Task: estimate the DFT (r2SCAN) result for Zn2GeO4 in Pbam.
Answer: theoretical bandgap 2.26 eV
Experiment gives Zn2GeO4 (R-3) a band gap of 4.68 eV.

Task: estimate the vdW-DF2 result for BaS2 in I4/mcm (+1% equibiaxial strain in (001)).
Answer: theoretical bandgap 1.48 eV
Measurements on BaS2 (C2/c) find a band gap of 2.72 eV (nanostructure, diffuse reflectance).

Q: What does r2SCAN+rVV10 give for Ir2HfSi2 in I4/mmm?
A: The theoretical bandgap is 0.00 eV.

Q: What does hybrid DFT (HSE06) give for ZnAl2Mo3V6 in Immm?
A: The theoretical bandgap is 0.00 eV.

Q: What does DFT (r2SCAN) give for GaIr3V2 in P4/mmm?
A: The theoretical bandgap is 0.00 eV.

Q: What does HSEsol give for Nb4N5 in I4/m ([100] axis strained by +1.5%, remaining dimensions unchanged)?
A: The theoretical bandgap is 0.00 eV.

Task: estimate the HISS result for PbZn3S2Se2 in Pm (on the lattice of HgZn3S2Se2).
Answer: theoretical bandgap 1.50 eV

Task: estimate the WC result for BiCe2O2 in I4/mmm.
Answer: theoretical bandgap 0.00 eV

Q: What does hybrid DFT (HSE06) give for CuLaO3 in R-3c ((10-10) in-plane biaxial strain of -1.5%, no out-of-plane cell relaxation)?
A: The theoretical bandgap is 0.00 eV.

Task: estimate the vdW-DF-C09 result for AuBiF6 in Fm-3m (remark: doubtful: a missing or small moment may come from starting with too little spin, or none).
Answer: theoretical bandgap 0.00 eV

Task: estimate the hybrid DFT (HSE06) result for LuYO3 in Pnma (+4.5% equibiaxial strain in (001)).
Answer: theoretical bandgap 5.67 eV

Q: What does B1WC give for BiSbSTeSe in Cm?
A: The theoretical bandgap is 0.70 eV.

Task: estimate the hybrid DFT (HSE06) result for La2PtCu in Amm2 (-3.6% biaxial strain in the (100) plane).
Answer: theoretical bandgap 0.00 eV

Task: estimate the RS-DDH result for K2TlCl3 in Immm.
Answer: theoretical bandgap 6.33 eV

Task: estimate the DFT (r2SCAN) result for La2Mg3Ba in P4/mmm (uniaxial strain ε = -3% along [110]).
Answer: theoretical bandgap 0.00 eV

Q: What does LMBJ give for Ti2LaNaO6 in C2/m?
A: The theoretical bandgap is 4.86 eV.

Q: What does HISS+SOC give for LaAuOS in Cmme?
A: The theoretical bandgap is 1.65 eV.

Task: estimate the HISS result for Y2O3 in C2/m.
Answer: theoretical bandgap 6.56 eV
When Y2O3 (bixbyite, Ia-3) is measured, the band gap is 5.5 eV.

Q: What does DFT-PBEsol give for δ′-Ti2N?
A: The theoretical bandgap is 0.00 eV.

Q: What does DFT (r2SCAN) give for Al3In4Sb4As3 in R3m (at the lattice parameters of Ga4Al3Sb4As3) (remark: doubtful: the gap is so narrow that the bands may be crossed or inverted)?
A: The theoretical bandgap is 0.12 eV.

Task: estimate the SG4 result for Ti3SbGa2N2 in P3m1.
Answer: theoretical bandgap 0.00 eV

Q: What does DFT (LDA) give for LaSi2NbO8 in I-4m2?
A: The theoretical bandgap is 2.42 eV.

Task: estimate the DFT (r2SCAN) result for Ti2Ca3O7 in I4/mmm.
Answer: theoretical bandgap 2.32 eV
When Ti2Ca3O7 (Cmc21) is measured, the band gap is 3.94 eV (single crystal, 300 K, optical absorption).

Task: estimate the WC result for AlInSb2 in P3m1 (+1.5% equibiaxial strain in (11-20)) (remark: doubtful: the gap is so narrow that the bands may be crossed or inverted).
Answer: theoretical bandgap 0.03 eV